With PBE, we obtain for Sc2GeSiO7 (Cm, No. 8) a formation energy of -2.85 eV/atom.

With AM05, we obtain for In4Ga3AlN8 (Pm) (+1.5% shear strain between [001] and [010]) a mean electron effective mass of 0.08 m_e.

With PBE, we obtain for Ge3Sn3N8 (Pm, No. 6) (ε_[001] = +1%, uniaxial) a longest distance from N to its first shell of neighbours of 2.101 Å and a mean transverse strain of -0.304 %.

Calculations on Al4Ni2CoRu (R-3m, No. 166) with WC yield a net magnetic moment of 0.14 μB/atom.

Calculations on In2PSb (P4/mmm, No. 123) with PET-MAD-S 1.6 (machine-learned potential) yield a bulk modulus of 65 GPa.

With r²SCAN, we obtain for GaInP2 (P3m1) a volume of 23.0 Å³/atom.

Calculations on SnNiRuSi (Pmn21, No. 31) ((100) biaxial strain, ε = +2.4%) with PBEsol yield a density of states within about 0.2 eV of the Fermi level of 0.488 states/eV per atom.

With GW (G₀W₀@PBE), we obtain for Si2GeO6 (C2, No. 5) ((010) biaxial strain, ε = +1.6%) a computed band gap of 7.58 eV.

With optB88-vdW, we obtain for LaB6 (Pm-3m, No. 221) a density of states within about 0.2 eV of the Fermi level of 0.124 states/eV per atom, a shear modulus (Hill average) of 127.8 GPa, a Young's modulus (Hill average) of 307.9 GPa, an elastic constant C11 of 461.3 GPa, an elastic constant C12 of 29.48 GPa and an elastic constant C44 of 88.74 GPa. Experimentally, it has a Young's modulus of 400 GPa, a C11 of 453 GPa, a C12 of 18.2 GPa (single crystal, 300 K, sound velocity) and a C44 of 84 GPa (single crystal, 200 K, ultrasonic).

With LDA, we obtain for Sn4SSe3 (Pm) (remark: doubtful) a hole mass (harmonic mean over directions) of 0.224 m_e.

With MACE-MPA-0 (machine-learned potential), we obtain for TaNbC2 (P4/mmm, No. 123) an elastic constant C44 of 165.3 GPa.

Calculations on Ni2IrSi6 (P-3m1, No. 164) with PET-OMat-S (machine-learned potential) yield a bulk modulus of 154 GPa.

With MACE-MPA-0 (machine-learned potential), we obtain for B6N3AsP2 (Cm) (+3% biaxial strain in the (001) plane) a volume of 9.6 Å³/atom.

Calculations on GeSi3 (Pmn21, No. 31) ((010) biaxial strain, ε = +3%) with HSE06@PBE (remark: doubtful: the step to a band edge, which was taken from another method's bands, may not hold here) yield a computed band gap of 0.90 eV.

With optB88-vdW, we obtain for AgYO2 (P63/mmc, No. 194) ((0001) biaxial strain, ε = +2.4%) a volume of 17.3 Å³/atom.

Calculations on CoAgAl (F-43m) with PBEsol (remark: not the ground state) yield a formation energy of 0.51 eV/atom.

Calculations on ScAuO2 (R-3m, No. 166) with PBE yield a mean electron effective mass of 0.62 m_e.

With PBEsol, we obtain for LaPtSn (Pnma) (on the lattice of CePtSn) a mean distance to the nearest neighbour of 2.806 Å and a mean distance from the La site to its 16 nearest neighbours of 3.401 Å.

With PBEsol, we obtain for VNbTi2O8 (Pmmm, No. 47) a density of states within about 0.4 eV of the Fermi level of 0.416 states/eV per atom, a spin polarisation near the Fermi level of 60.45 % and a largest spin moment on one atom of 1.006 μB.

With PBE, we obtain for Mn3CuLa2Ge4 (P-4m2, No. 115) a net magnetic moment of 0.35 μB/atom.

Calculations on FeI2 (P-3m1) (-3% biaxial strain in the (0001) plane) with rev-vdW-DF2 (remark: doubtful: the average over energy may be far from the value at the Fermi level itself, and can even change the other way) yield a density of states within about 0.4 eV of the Fermi level of 1.070 states/eV per atom.

Calculations on NbHfO4 (Pc, No. 7) with PET-OMat-S (machine-learned potential) yield a lowest optical phonon at the zone centre (negative if imaginary) of 123.9 cm⁻¹.

With PBE, we obtain for CuW3Ti2 (C2, No. 5) (remark: doubtful: it includes the strain energy of another functional's geometry) a formation energy of 0.23 eV/atom.

Calculations on MoTiN2 (P-3m1, No. 164) (at the lattice parameters of ZrMoN2) with PBE yield a mean distance to the nearest neighbour of 2.239 Å and a mean distance from the Ti site to its 6 nearest neighbours of 2.228 Å.

With PBE+D3, we obtain for HAsSe3 (R-3, No. 148) (at the lattice parameters of HAsS3) a density of states within about 0.2 eV of the Fermi level of 0.441 states/eV per atom.

Calculations on AlBN2 (P-6m2, No. 187) with r2SCAN+rVV10 yield a volume of 13.0 Å³/atom.

With PBEsol, we obtain for hexagonal GaP (remark: without LO-TO splitting) a highest zone-center phonon frequency of 366 cm-1. Measurements on GaP (zinc blende, F-43m) find a highest zone-centre phonon of 367.3 cm⁻¹ (300 K, Raman scattering).

Calculations on AgBr (Fm-3m, No. 225) with PET-OMat-S (machine-learned potential) yield a volume of 24.9 Å³/atom. In experiments on AgBr (Fm-3m), the volume is 24.07 Å³/atom (diffraction).

With PBEsol, we obtain for CsI (Fm-3m) (+3% biaxial strain in the (001) plane) a hole mass (harmonic mean over directions) of 1.131 m_e, an energy relative to the unstrained cell of 7.010 meV/atom and a mean in-plane stress, positive in tension of 0.634 GPa.

With PBE, we obtain for Mo3Ta (P2/m, No. 10) a density of states within about 0.2 eV of the Fermi level of 0.441 states/eV per atom and a mean Fermi velocity of 7.225 10⁵ m/s.

With PBEsol, we obtain for SnTiCaSrO6 (Pmmm, No. 47) (external pressure of 10 GPa) a computed band gap of 3.10 eV.

Calculations on Ta2Nb (P-3m1, No. 164) with PBE (remark: without LO-TO splitting) yield a highest zone-center phonon frequency of 168 cm-1.